DFT results

Task: estimate the r2SCAN meta-GGA result for Zn3Mg3S5Se (P1, No. 1).
Answer: conduction-band effective mass 0.23 m_e

Experimentally, C13H12N2O2 (P-1) at ambient pressure has a volume of 10.06 Å³/atom (298 K, diffraction).
Q: What does r2SCAN+D3(BJ) give for C13H12N2O2 (P-1, No. 2) (under 1 GPa)?
A: The average volume per atom is 8.5 Å³/atom.

Q: What does PBEsol+DMFT give for Co5Pd2 intermetallic (C2/m, No. 12)?
A: The maximum dynamically screened moment of a d shell in the paramagnetic state is 1.297 μB, the largest unscreened (instantaneous) d-shell local moment is 1.776 μB and the quasiparticle mass renormalization is 3.593.

Q: What does HSEsol give for KRhAu3C6N6 (P312)?
A: The maximum spin magnetic moment on a single atom is 0.664 μB.

Task: estimate the SevenNet-0 (machine-learned potential) result for HfTiIr6 intermetallic (Fm-3m, No. 225).
Answer: ΔH_f -0.75 eV atom⁻¹

Task: estimate the r2SCAN meta-GGA result for WCo7 (Fm-3m).
Answer: average volume per atom 11.1 Å³/atom

Q: What does r2SCAN meta-GGA give for Ti3Sn (Pm-3m)?
A: The ΔH_f is -0.30 eV atom⁻¹.

Q: What does DFT (PBEsol) give for Sc3Ni4Zn2 intermetallic (C2/m, No. 12)?
A: The DOS near E_F (about ±0.2 eV) is 0.569 states/eV per atom.

Q: What does rVV10 give for CaH2Te2 (P-3m1)?
A: The calculated bandgap is 1.91 eV.

Q: What does r2SCAN meta-GGA give for Pd9NiAg2 (P4/mmm) (-2% biaxial strain in the (001) plane)?
A: The DOS near E_F (about ±0.4 eV) is 1.039 states/eV per atom and the spin polarisation in the vicinity of the Fermi level is -31.20 %.

Task: estimate the BEEF-vdW result for RuSn2ZrBa4O12 (R-3m, No. 166) (remark: doubtful: it includes the strain energy of another functional's geometry).
Answer: ΔH_f -2.42 eV atom⁻¹

Q: What does SCAN+rVV10 give for Hg2GeSiP4 (I-4, No. 82)?
A: The calculated bandgap is 0.96 eV.